Calculations on intermetallic KLiBe2Bi2 in P-3m1, trigonal with PBEsol yield an average volume per atom of 23 Å³ per atom.

With PBEsol, we obtain for the scandium indium oxide ScIn3O6 in P-6m2, hexagonal a lowest zone-center optical phonon frequency (negative if imaginary) of 68.42 1/cm, a mean high-frequency relative permittivity of 4.889 and a n∞ (orientational average) of 2.211.

With evGW0@r²SCAN, we obtain for SrInS2Cl in C2/m a calculated band gap of 3.5 eV.

Calculations on AlInGa2P3As in Cm, monoclinic with QSGW yield a calculated band gap of 2.2 eV.

With PBEsol, we obtain for Al6P5Sb in P3m1, trigonal a shear modulus (VRH average) of 40.16 GPa, a Young's modulus (Voigt–Reuss–Hill average) of 103.0 GPa, a single-crystal elastic constant C11 of 138.6 GPa, a single-crystal elastic constant C12 of 54.60 GPa, a single-crystal elastic constant C13 of 41.11 GPa and a single-crystal elastic constant C33 of 160.3 GPa.

With r2SCAN, we obtain for intermetallic Sr4ZnIn in P4/mmm, tetragonal (-1.2% uniaxial strain along [001]) an average DOS within approximately ±0.2 eV of the Fermi level of 0.751 states/eV per atom, a strain-induced change in total energy of 0.407 meV per atom and a tension-positive uniaxial stress of -0.322 GPa.

With PET-OMat-S (machine-learned potential), we obtain for intermetallic PtPdCo2 in Cmmm, orthorhombic an average volume per atom of 13 Å³ per atom.

Calculations on the cadmium zinc telluride CdZn3Te4 in P-4m2, tetragonal (-0.8% biaxial strain in the (001) plane) with PBEsol (remark: without LO-TO splitting) yield a top zone-centre optical mode of 195 1/cm.

Calculations on In6N3PAs2 in P31m, trigonal (at 8 GPa) with OFR2 yield an average DOS within approximately ±0.4 eV of the Fermi level of 0.136 states/eV per atom.

Calculations on Ga4Al3NAs6 in R3m, rhombohedral with PBEsol yield a calculated band gap of 0.0 eV.

Measurements on unstrained Ba2SnO4 (I4/mmm) find a volume of 16.17 Å³/atom (diffraction). Calculations on Ruddlesden-Popper Ba2SnO4 (+0.8% biaxial strain in the (001) plane) with rev-vdW-DF2 yield an average volume per atom of 17 Å³ per atom.

Calculations on Sr2HfS4 in I4/mmm (on the lattice of Ba2HfS4) with HSE06 yield a calculated Eg^dir of 1.878 eV.

Calculations on the calcium magnesium phosphide CaMg2P2 in P-3m1, trigonal with DD-RSH-CAM yield a calculated band gap of 2.2 eV.

Calculations on the yttrium manganese silicide YMnSi in P4/nmm, tetragonal with vdW-DF-cx (remark: doubtful: it includes the strain energy of another functional's geometry) yield a formation energy from the elements of -0.6 eV per atom.

With r2SCAN, we obtain for intermetallic BaMg2Au in Cmcm, orthorhombic (remark: without LO-TO splitting) a top zone-centre optical mode of 238 1/cm.

With LDA, we obtain for the cobalt tin silicide CoSnSi in F-43m, cubic a lowest zone-center optical phonon frequency (negative if imaginary) of 234.5 1/cm.

With PBEsol, we obtain for the yttrium silver telluride Y2Ag2Te in P-6m2, hexagonal (remark: without LO-TO splitting) a top zone-centre optical mode of 214 1/cm.

Calculations on Al5InSbAs5 in Cm with r2SCAN yield an average volume per atom of 26 Å³ per atom.

With HISS+SOC, we obtain for PbGe5SiC in Pmm2, orthorhombic a calculated band gap of 0.0 eV.

Calculations on CsTlTaSI5 in Imm2, orthorhombic with LDA (remark: doubtful: the cell and its end members may not have kept one structure) yield an energy of mixing ΔE_mix (reference states: Cs2TaSI5 and Tl2TaSI5, both in space group I4mm) of 3.639 meV per atom.

Calculations on Cd5S2Se3 in R-3m with SevenNet-0 (machine-learned potential) yield a lowest zone-center optical phonon frequency (negative if imaginary) of 31.37 1/cm.

Calculations on MgCdO2 in R3m (+3.6% biaxial strain in the (0001) plane) with HSE06 yield a calculated band gap of 2.2 eV.

With evGW0@PBEsol, we obtain for the sodium iridium sulfide NaIrS2 in R3m, rhombohedral a calculated band gap of 1.6 eV.

With PBEsol, we obtain for ScIn3AlN5 in R3m (+3% uniaxial strain along [1-100], other dimensions held) a calculated Eg^dir of 0.400 eV.